DFT results

When GeSiO4 (I-4) (+2.25% biaxial strain in the (001) plane) is calculated with rigid-ion Morse (force field) (remark: doubtful), the volume is 19.1 Å³/atom. When β-HGaO2 (Pmn2_1) is calculated with DFT (r2SCAN), the volume is 7.9 Å³/atom. Experiment gives HGaO2 (Pnma) a volume of 8.22 Å³/atom (293 K, diffraction). We ran MACE-MPA-0 (machine-learned potential) on NbSb2 (C2/m) (+0.8% biaxial strain in the (010) plane) and found that its volume is 22.8 Å³/atom. Measurements on unstrained NbSb2 (C2/m) find a volume of 22.35 Å³/atom (diffraction). When Mn2FeTe3 (R-3c) is calculated with PET-OMat-S (machine-learned potential), the volume is 21.6 Å³/atom. We ran DFT (PBE) on cubic mercury(II) telluride (F-43m) (at p = 2 GPa) and found that its volume is 34.9 Å³/atom. Measurements on HgTe (F-43m) at ambient pressure find a volume of 34.01 Å³/atom (diffraction). We ran SevenNet-0 (machine-learned potential) on CsTlF3 (Pm-3m) and found that its volume is 22.1 Å³/atom. When Hg4Se3Te (Cm) is calculated with Stillinger-Weber (force field), the volume is 29.5 Å³/atom. We ran DFT (PBEsol) on Ni4TiGeO8 (F-43m) (remark: not the ground state) and found that its volume is 10.0 Å³/atom. We ran DFT (PBEsol) on Cs2NaF3 (P-3m1) and found that its volume is 21.3 Å³/atom. When Ti8N5 (P-4m2) (-1.5% equibiaxial strain in (100)) is calculated with PET-MAD-S 1.6 (machine-learned potential), the volume is 11.3 Å³/atom. We ran PET-OMat-S (machine-learned potential) on Li2Sb2O3Te3 (R3) and found that its volume is 21.5 Å³/atom. When LiSrLaHf3O9 (P3m1) is calculated with SevenNet-0 (machine-learned potential), the volume is 14.1 Å³/atom. We ran PET-OMAD-S (machine-learned potential) on BAlPSb (R3m) (at p = 4 GPa) and found that its volume is 16.9 Å³/atom. We ran DFT (PBEsol) on Ba2BiTaO6 (P4/mmm) (at 5 GPa) and found that its volume is 15.1 Å³/atom. When hafnium zirconate (HfZrO4) (I-4m2) is calculated with LAK, the volume is 14.3 Å³/atom. When SnBiVTe4 (R3m) is calculated with rev-vdW-DF2, the volume is 30.1 Å³/atom. When InGaP2 (P3m1) ([11-20] axis strained uniaxially by +1%) is calculated with PET-OMat-S (machine-learned potential), the volume is 23.8 Å³/atom. When BaSnNb2O6 (P4/mmm) is calculated with MACE-MPA-0 (machine-learned potential), the volume is 14.1 Å³/atom. When InGaAs2 (Cm) is calculated with DFT-LDA, the volume is 24.8 Å³/atom. We ran PET-OMat-S (machine-learned potential) on InLiO (C2/m) and found that its volume is 16.8 Å³/atom. When MgCd2ZnS4 (P3m1) is calculated with DFT (r2SCAN), the volume is 23.3 Å³/atom. We ran rigid-ion Morse (force field) on Si2GeO6 (C2) and found that its volume is 13.7 Å³/atom. We ran DFT (PBEsol) on HfZrPdPtSi2 (Pmc2_1) and found that its volume is 15.9 Å³/atom. When PdAg3 (Cmmm) is calculated with DFT (PBE), the volume is 17.1 Å³/atom. When zircon gadolinium orthovanadate (+1% equibiaxial strain in (001)) is calculated with SevenNet-0 (machine-learned potential), the volume is 14.4 Å³/atom. Experiment gives unstrained GdVO4 (I41/amd) a volume of 13.86 Å³/atom (293 K, diffraction). We ran PBE+U on Rb3Ni2F7 (I4/mmm) and found that its volume is 15.8 Å³/atom. We ran DFT (PBE) on yttrium orthoscandate (YScO3) (Pmm2) and found that its volume is 14.3 Å³/atom. When CoFeGa4O8 (F-43m) (at p = 9 GPa) is calculated with SevenNet-0 (machine-learned potential), the volume is 10.4 Å³/atom. We ran PET-OMAD-S (machine-learned potential) on KLaHfTiO6 (F-43m) (at p = 4 GPa) and found that its volume is 12.5 Å³/atom. When MgZn4O5 (R3m) (+1.5% equibiaxial strain in (0001)) is calculated with DFT (PBE), the volume is 12.6 Å³/atom. We ran PBE+D3(BJ) on SnSSe (Cm) and found that its volume is 24.1 Å³/atom. When CoPtCu6 (P-6m2) (+1.5% equibiaxial strain in (0001)) is calculated with DFT (PBE), the volume is 12.7 Å³/atom.